Calculated properties

* In2NAs in R3m: PBEsol average DOS within approximately ±0.2 eV of the Fermi level 0.195 states/eV per atom, average electron speed at the Fermi level 3.556 10⁵ m/s, directionally averaged bare plasma frequency 2.117 eV, ħω_p,ab 2.366 eV, ħω_p,c 1.500 eV, direction-averaged ρλ 52.91 10⁻¹⁶ Ω m²
* AuAg2In in P-3m1: r2SCAN bulk modulus 90 GPa
* Ni3CdP (nickel cadmium phosphide) in Pm-3m: PBE (remark: doubtful: it includes the strain energy of another functional's geometry) formation energy per atom -0.08 eV per atom
* zinc-blende ZnS in F-43m, +6.75% [001]/[110] shear strain: PBEsol VRH shear modulus G 34.40 GPa, aggregate Young's modulus Y (VRH) 90.13 GPa, strain energy per atom 13.22 meV/atom, σ_shear 3.267 GPa, Hill-averaged Poisson ratio 0.310; vs experiment: unstrained ZnS (F-43m): Young's modulus = 74.5 GPa (Cleartran grade); unstrained ZnS (cubic, F-43m): shear modulus = 31.5 GPa, Poisson's ratio = 0.31 (polycrystal, 293 K)
* AuCu3-type YIn3 in Pm-3m: r2SCAN average DOS within approximately ±0.2 eV of the Fermi level 0.421 states/eV per atom, average electron speed at the Fermi level 7.553 10⁵ m/s, directionally averaged bare plasma frequency 6.543 eV, direction-averaged ρλ 10.94 10⁻¹⁶ Ω m²
* K2PtBr4 in P4/mmm, -1% biaxial strain in the (001) plane: r2SCAN strain energy per atom 0.769 meV/atom, average in-plane stress (σ_xx + σ_yy)/2 (tensile > 0) -0.333 GPa
* TiZrVC2 (titanium zirconium vanadium carbide) in R3m: PBEsol room-temperature resistivity 26.2 micro-ohm cm
* Au, pressurized to 6 GPa: PBEsol cell parameter a 4.038 Å, volumetric mass density 19.87 g/cm^3, mean nearest-neighbour distance 2.855 Å, minimum first-shell coordination distance d_min of Au 2.855 Å, longest Au bond length in the first coordination shell 2.855 Å, volume change -3.043 %; vs experiment: Au (ccp, Fm-3m) at ambient pressure: density = 19.32 g/cm³ (293 K); Au (fcc, Fm-3m) at ambient pressure: a = 4.078 Å
* GaAl2P2As in I-4m2: PBE bulk modulus 76 GPa
* HfZrCN in P3m1: PBEsol average DOS within approximately ±0.2 eV of the Fermi level 0.317 states/eV per atom, average electron speed at the Fermi level 5.106 10⁵ m/s, VRH shear modulus G 157.2 GPa, aggregate Young's modulus Y (VRH) 389.8 GPa, elastic stiffness c11 480.3 GPa, elastic stiffness c12 152.3 GPa
* GaAs (gallium arsenide), pressurized to 1.5 GPa: PBE+D3 cell volume per atom 22.8 Å³/atom; vs experiment: GaAs (F-43m) at ambient pressure: volume = 22.59 Å³/atom (diffraction)
* ZnSe (zinc selenide): PBE+D3(BJ) m_h* (harmonic average over directions) 0.227 m0; vs experiment: hole mass = 0.6 m_e (zincblende, 300 K)
* Ag-Cu-In compound AgCuIn2 in Pmm2: PBEsol bulk modulus 77 GPa
* rock-salt RbI in Fm-3m: r²SCAN+D4 cell volume per atom 49.9 Å³/atom; vs experiment: volume = 49.21 Å³/atom (diffraction)
* Rh2P in Fm-3m: SevenNet-0 (machine-learned potential) cell volume per atom 14.4 Å³/atom; vs experiment: volume = 13.90 Å³/atom (diffraction)
* Zr2VB6 (zirconium vanadium boride) in R-3m: PBEsol average DOS within approximately ±0.4 eV of the Fermi level 0.265 states/eV per atom, VRH shear modulus G 226.5 GPa, aggregate Young's modulus Y (VRH) 525.4 GPa, highest Γ-point phonon frequency of the simulation cell 851.4 cm-1, alloy formation enthalpy from the P6/mmm parent compounds ZrB2 and VB2 87.04 meV/atom, Hill-averaged Poisson ratio 0.160
* GaP (gallium phosphide), fixed GaAs cell: GW (G0W0@PBEsol) theoretical bandgap 1.60 eV; vs experiment: GaP (F-43m): band gap = 2.25 eV (p-type)
* Ru-Ir compound Ru2Ir in P-3m1: PET-OMAD-S (machine-learned potential) elastic stiffness c44 213.6 GPa, Hill-averaged Poisson ratio 0.217, v_L (polycrystal) 6.340 km s⁻¹, transverse acoustic velocity v_T in polycrystalline form 3.810 km s⁻¹, Debye temperature (elastic) 525.8 K
* GaB2N2P in I-4m2, +2.4% biaxial strain in the (001) plane: PBEsol cell parameter a 3.047 Å, cell length c 12.73 Å, volumetric mass density 4.224 g/cm^3, mean nearest-neighbour distance 1.797 Å, minimum first-shell coordination distance d_min of P 1.922 Å, longest P bond length in the first coordination shell 1.922 Å
* KYS2 (potassium yttrium sulfide) in R-3m: WC VRH shear modulus G 30.41 GPa, aggregate Young's modulus Y (VRH) 75.00 GPa, elastic stiffness c11 97.82 GPa, elastic stiffness c12 25.73 GPa, elastic stiffness c13 24.97 GPa
* Al2SbP in P-4m2: PET-MAD-S 1.6+D3(BJ) (machine-learned potential) alloy formation enthalpy from the F-43m parent compounds AlP and AlSb 81.26 meV/atom
* AlAs (aluminum arsenide), pressurized to 4 GPa: PBEsol cell parameter a 5.580 Å, volumetric mass density 3.895 g/cm^3, mean nearest-neighbour distance 2.416 Å, minimum first-shell coordination distance d_min of Al 2.416 Å, longest Al bond length in the first coordination shell 2.416 Å, volume change -4.870 %; vs experiment: AlAs (F-43m) at ambient pressure: a = 5.66 Å (298 K); AlAs (cubic, F-43m) at ambient pressure: density = 3.731 g/cm³ (single crystal)
* antifluorite Li2Te: LDA m_h* (harmonic average over directions) 0.450 m0
* wurtzite SiC, -1.2% strain applied along the [0001] axis: PET-MAD-S 1.6 (machine-learned potential) strain energy per atom 2.333 meV/atom, uniaxial stress (+ tensile, − compressive) -6.026 GPa
* ZrRuSb in F-43m: PBEsol (remark: without LO-TO splitting) highest optical phonon frequency at Γ 187 cm-1
* TiNbC2 (titanium niobium carbide) in I41/amd: PBEsol bulk modulus 297 GPa
* CrB-type NiB, +3% equibiaxial strain in (001), other strain components zero: PBEsol average DOS within approximately ±0.2 eV of the Fermi level 0.316 states/eV per atom, average electron speed at the Fermi level 4.260 10⁵ m/s, directionally averaged bare plasma frequency 4.733 eV, direction-averaged ρλ 11.20 10⁻¹⁶ Ω m², strain energy per atom 26.52 meV/atom, average in-plane stress (σ_xx + σ_yy)/2 (tensile > 0) 16.78 GPa
* Ti-Ag-Al compound TiAgAl2 in P-6m2: PBEsol (remark: doubtful) electron-phonon coupling constant λ 0.341
* 211 MAX phase Nb2AlC, pressurized to 6 GPa: PBEsol volume change -2.989 %
* Hf-Ni compound Hf2Ni in I4/mcm: PBEsol volumetric mass density 13.33 g/cm^3, mean nearest-neighbour distance 2.657 Å, cell parameter a 6.349 Å, cell length c 5.139 Å, average Hf-site bond length (15 nearest neighbors) 3.093 Å; vs experiment: a = 6.405, c = 5.252 Å
* half-Heusler HfNiSn in F-43m: WC theoretical bandgap 0.41 eV; vs experiment: band gap = 0.49 eV (roughly, above 200 K, from the activation of conduction, on a single crystal)
* scheelite-type NaO4I: HSEsol theoretical lowest direct bandgap 3.821 eV